Calculated properties

Task: estimate the r²SCAN result for Y₄BSe₃ (Cmmm).
Answer: lattice constant a 8.155 Å, lattice constant b 11.39 Å, lattice constant c 3.976 Å, density 5.425 g/cm³, mean distance to the nearest neighbour 2.739 Å and mean distance from Se to its 6 nearest neighbours 2.923 Å

Task: estimate the HSE result for neutral antisite Ti on the Zr sublattice (site 1 of 2) in Zr₄Ti₃N₇ (P-1) (28-atom host supercell, chemical potentials taken from the elemental phases) (remark: doubtful: it includes the strain energy of another functional's geometry).
Answer: formation energy 0.3 eV

Task: estimate the rMS-RPBEl result for Ti₂Ta₂C₃ (001) (C2/m) (slab thickness = 15.5 Å).
Answer: work function 3.0 eV

Q: What does TASK give for the (111) surface of Ba2MgH6 (Fm-3m) (9.2 Å film)?
A: The ionization potential is 4.0 eV.

Task: estimate the AM05 result for In substituting for Mo in TaMoN (P4/nmm) (1 in 8).
Answer: density of states within about 0.4 eV of the Fermi level 0.344 states/eV per atom

Q: What does HSE give for Si incorporated on the As sublattice (site 2 of 2) in In₄P₂AsSb (Amm2) (1 of 4 replaced)?
A: The calculated widest gap near the Fermi level is 0.375 eV and the calculated gap between filled and empty levels is 0.000 eV.

Q: What does MACE-MPA-0 (machine-learned potential) give for Co6AlAgCu6 (Pm)?
A: The volume is 12 Å³/atom.

Q: What does GGA-PBEsol give for the neutral Cd self-interstitial in CsCd₄P₃ (P4/mmm) (32-atom host supercell, chemical potentials taken from the elemental phases)?
A: The formation energy is 2.0 eV.

Q: What does r²SCAN give for Zn substituting for In (next to 3 As and 1 P) in In4Ga3P3As4 (Cm) (1 in 12)?
A: The lattice constant a is 7.091 Å, the lattice constant b is 4.097 Å, the lattice constant c is 23.73 Å, the mean distance from the doped site to its 4 nearest neighbours is 2.415 Å and the change in volume per atom is -1.385 %.

Task: estimate the SOGGA result for Se incorporated on the O sublattice in cubic ReO₃ (Pm-3m) (1 of 24 replaced).
Answer: density of states within about 0.4 eV of the Fermi level 0.278 states/eV per atom

Task: estimate the HSE result for MgCdIn4O8 (C2/m).
Answer: calculated widest gap near the Fermi level 2.002 eV and calculated gap between filled and empty levels 2.002 eV

When bulk LaScO3 (Pnma) is measured, the band gap is 6.0 eV (onset of optical conductivity).
Q: What does r²SCAN+rVV10 give for the (001) surface of LaScO3 (P21/m) (12.8 Å film)?
A: The calculated band gap is 4.0 eV.

In experiments on undoped BaCu2SnS4 (P3221), the band gap is 1.88 eV (UV-vis diffuse reflectance).
Q: What does DD-r²SCANH give for Se substituting for S (site 1 of 2) in BaCu2SnS4 (P3121) (1 in 12)?
A: The calculated widest gap near the Fermi level is 1.631 eV and the calculated gap between filled and empty levels is 1.631 eV.

Task: estimate the GGA-PBEsol result for neutral antisite Hg on the Se sublattice (next to 3 Hg and 1 Zn) in CdHg₆ZnSe₈ (P-42m) (32-atom host supercell, chemical potentials taken from the elemental phases).
Answer: formation energy 1.7 eV

Q: What does PET-OMat-S (machine-learned potential) give for Mg₈SiGe₃ (Pm-3m)?
A: The volume is 22 Å³/atom.

Q: What does r²SCAN give for a neutral Pt monovacancy (site 4 of 5) in WRhPt₁₄ (P4/mmm) (simulation box of 32 atoms)?
A: The mean outward shift of the defect site's first shell of neighbours is -0.077 Å and the largest shift of a host atom is 0.094 Å.

Task: estimate the r²SCAN result for a neutral Hf monovacancy in Hf₂Zr₅C₇ (R-3m) (42-atom host supercell, chemical potentials taken from the elemental phases).
Answer: formation energy 9.9 eV

Q: What does r²SCAN+SOC give for SrZnGa₂Sn (100) (Imm2) (slab thickness = 6.7 Å)?
A: The work function is 4.0 eV.

Task: estimate the rVV10 result for an ultrathin sheet of Zr₄Se₃Te₅ (Pm) (2 layers thick).
Answer: work function 5.0 eV

Task: estimate the r²SCAN result for TaPt₂ (I4/mmm).
Answer: lattice constant a 3.390 Å, lattice constant c 8.436 Å, density 19.57 g/cm³, mean distance to the nearest neighbour 2.739 Å and mean distance from Ta to its 10 nearest neighbours 2.777 Å

Q: What does GGA-PBEsol give for pyrite-type PbO₂ (110) (Pa-3) (slab thickness = 5.7 Å)?
A: The surface energy is 1.0 J/m2.

Q: What does HISS+SOC give for the (11-20) surface of TlCdAsBr6 (P312) (3.5 Å film) (remark: doubtful: it includes the strain energy of another functional's geometry)?
A: The surface energy is 0.1 J/m2.

Task: estimate the r²SCAN+SOC result for a neutral Au monovacancy in RuAuZn₂ (P4/mmm) (simulation box of 32 atoms).
Answer: density of states within about 0.4 eV of the Fermi level 0.422 states/eV per atom

Q: What does HSEsol give for Ti₂MnIr₂CuGa₂ (P-4m2)?
A: The density of states within about 0.4 eV of the Fermi level is 0.242 states/eV per atom.